Task: estimate the DFT-HSE06 result for SiC (space group #4).
Answer: theoretical direct band gap 3.32 eV
In experiments on SiC (cubic, F-43m), the smallest direct gap is 6.0 eV (300 K).

Task: estimate the DFT-HSE06 result for ordered Mg$_{0.75}$Hg$_{0.25}$Te$_{2}$ (space group #148).
Answer: theoretical direct band gap 1.61 eV and theoretical band gap with SOC 0.54 eV

Q: What does DFT-HSE06 give for NbMn$_{2}$YO$_{6}$ (space group #146)?
A: The theoretical direct band gap is 3.63 eV and the theoretical band gap with SOC is 3.60 eV.

Q: What does DFT-HSE06 give for AgSbO3 (space group Fd-3m)?
A: The theoretical direct band gap is 2.12 eV and the theoretical band gap with SOC is 2.00 eV.
Experiment gives it a band gap of 2.3 eV (powder, spectroscopic ellipsometry) and an optical gap of 2.3 eV (at room temperature, by spectroscopic ellipsometry, on a polished pressed pellet).

Task: estimate the DFT-r2SCAN result for Mg$_{2}$CaN$_{2}$ (space group #164).
Answer: theoretical direct band gap 2.79 eV
In the lab, it shows a band gap of 3.25 eV (powder, optical reflectance).

Q: What does DFT-HSE06 give for ordered Hf$_{0.5}$Ti$_{0.5}$O$_{2}$ (space group #29)?
A: The theoretical direct band gap is 4.63 eV.

Task: estimate the DFT-HSE06 result for Al$_{2}$GaCuS$_{5}$ (space group #5).
Answer: theoretical direct band gap 2.98 eV and theoretical band gap with SOC 2.98 eV

Q: What does r²SCANh give for La6Ge2RuS14 (space group P3)?
A: The theoretical direct band gap is 2.17 eV, the theoretical band gap with SOC is 2.13 eV, the volumetric mass density is 4.71 g/cm³ and the decomposition energy ΔE$_{d}$ (compound minus competing phases) is -4 meV atom⁻¹.

Task: estimate the DFT-HSE06 result for MoTeSe (space group #187).
Answer: theoretical direct band gap 0.84 eV and theoretical band gap with SOC 0.64 eV

Q: What does DFT-HSE06 give for MnTiO4 (space group P21212)?
A: The theoretical direct band gap is 2.92 eV.

Q: What does DFT-HSE06 give for Ac2GaAlO6 (space group P4/mmm)?
A: The theoretical direct band gap is 5.56 eV and the theoretical band gap with SOC is 5.41 eV.

Task: estimate the r²SCANh result for Dion–Jacobson Ta$_{2}$LaRbO$_{7}$.
Answer: theoretical direct band gap 3.86 eV, theoretical band gap with SOC 3.69 eV, volumetric mass density 6.90 g/cm³ and decomposition energy ΔE$_{d}$ (compound minus competing phases) 13 meV atom⁻¹
In experiments on it, the band gap is 3.88 eV (powder, diffuse reflectance).